First-principles data

1. HgAlPSe (R3m): PBEsol hole mass (harmonic mean over directions) 0.144 m_e, shear modulus (Hill average) 27.43 GPa, Young's modulus (Hill average) 72.49 GPa, elastic constant C11 103.9 GPa, elastic constant C12 43.24 GPa
2. monoclinic Mg2TeS (Cm): HSE06+D3(BJ) highest zone-centre vibration of the computed cell 363.4 cm⁻¹
3. trigonal RbPtO6Cl (P312), [0001] axis strained uniaxially by +1%: r2SCAN static dielectric constant 8
4. monoclinic Cs2KRbAg2Sb2 (Pm): PBEsol mean electron effective mass 0.56 m_e
5. MoB3 (R-3m), +2.4% biaxial strain in the (0001) plane: SCAN+rVV10 theoretical band gap 0.0 eV
6. L12 Pd3Sn (Pm-3m), +3% isotropic strain within the (110) plane: r2SCAN energy relative to the unstrained cell 22.16 meV/atom, mean in-plane stress, positive in tension 7.237 GPa
7. monoclinic BiSb3Se2Te4 (Pm): PET-OMAD-S+D3(BJ) (machine-learned potential) volume 28 Å³/atom
8. rhombohedral Y3Se2SF3 (R32): r2SCAN theoretical smallest direct gap 1.996 eV
9. HfNbPtSe6 (P3m1): r2SCAN (remark: doubtful: it includes the strain energy of another functional's geometry) formation energy -1.0 eV/atom
10. orthorhombic Pt2Al (Cmc21): PBEsol (remark: without LO-TO splitting) highest zone-center phonon frequency 356 cm-1
11. tetragonal Cu3Ag (I4/mmm): PBEsol resistivity times mean free path, ρλ (along c) 7.087 10⁻¹⁶ Ω m²
12. rhombohedral In2Ga3As3Sb2 (R3m), keeping the In2Ga3P3Sb2 lattice: r2SCAN (remark: without LO-TO splitting) highest zone-center phonon frequency 273 cm-1
13. trigonal Ca2MgTe3 (P-3m1): r2SCAN static dielectric constant 14
14. orthorhombic Ni9FeSn2 (Immm): PET-OMat-S (machine-learned potential) shear modulus (Hill average) 63.33 GPa, Young's modulus (Hill average) 168.8 GPa, highest zone-centre vibration of the computed cell 261.0 cm⁻¹, energy of mixing from Ni3Sn and Ni3Fe in the I4/mmm structure 21.81 meV/atom, Poisson's ratio (Hill average) 0.332, longitudinal speed of sound in a polycrystal 5.224 km/s
15. B-Ta2O5 (C2/c): PBE0 volume 12 Å³/atom; vs measured: Ta2O5 (Pmmm): volume 12.73 Å³/atom (diffraction)
16. hexagonal Re9C2N (P-62m): r2SCAN density of states within about 0.4 eV of the Fermi level 0.400 states/eV per atom, highest zone-centre vibration of the computed cell 677.5 cm⁻¹, energy of mixing from Re3N and Re3C in the P-6m2 structure -7.974 meV/atom